Calculated properties

compound & space group & method & result & lab value \\
\hline
BiNa3 & P63/mmc & r2SCAN+rVV10 & heat of formation -0.4 eV atom⁻¹ & formation enthalpy -191 kJ/mol \\
AsCdInS & R3m & G0W0@r2SCAN & computed smallest vertical QP gap minus fundamental QP gap (G₀W₀ without e–h interaction) 0.00 eV & - \\
AgAl2NaS4 & Pc & HSE06 hybrid DFT & computed minimum direct energy gap 3.94 eV & - \\
Fe3O12V5 & R3 & r2SCAN+U & heat of formation -2.2 eV atom⁻¹ & - \\
Al3Li3O12Te2 & R3 & r2SCAN meta-GGA & rigidity modulus 91 GPa; E-modulus 231 GPa & - \\
CeGe2V2Zr & P21/m & DFT (PBE) & atomic volume 18 Å3/atom & - \\
HfS2Se2Zr & P3m1 & r2SCAN+rVV10 & density 5.67 g/cm³; ΔE vs. competing phases 11 meV per atom; crystal binding energy relative to isolated atoms 5.71 eV atom⁻¹ & - \\
RuAsSe & P213 & r2SCAN meta-GGA & largest site-resolved magnetic moment 0.48 Bohr magnetons; μ_0M_s 0.16 T; Fermi-level spin polarization magnitude 17 %; energy of the lowest non-ferromagnetic order relative to the ferromagnetic state 11.6 meV per magnetic atom & - \\
BaPb(AsO4)2 & P321 & r2SCAN meta-GGA & density 5.60 g/cm³; ΔE vs. competing phases 60 meV per atom; crystal binding energy relative to isolated atoms 4.42 eV atom⁻¹ & - \\
B2Mg2Ru & Immm & r2SCAN meta-GGA & heat of formation -0.2 eV atom⁻¹ & - \\
B4RhTa4 & C2/m & DFT (PBE) & heat of formation -0.7 eV atom⁻¹ & - \\
Na3O4Ru & P2/c & DFT (PBE) & largest site-resolved magnetic moment 1.30 Bohr magnetons; μ_0M_s 0.00 T; energy of the lowest non-ferromagnetic order relative to the ferromagnetic state -125 meV per magnetic atom & - \\
YNi2O6 & P-31m & r2SCAN meta-GGA & net magnetization 0.1 μ_B/atom & - \\
BH4NaO4 & P2 & r2SCAN+rVV10 & net magnetization 0.0 μ_B/atom & - \\
Al2MgS4 & R3m & DD-r2SCANH & computed Eg 1.7 eV & Al2MgS4 (Pnma): optical gap 4.33 eV (at 13 K, by optical absorption, on a single crystal) \\
Mn3Se5Tl4 & Cm & r2SCAN+rVV10 & density 6.89 g/cm³; crystal binding energy relative to isolated atoms 3.43 eV atom⁻¹ & - \\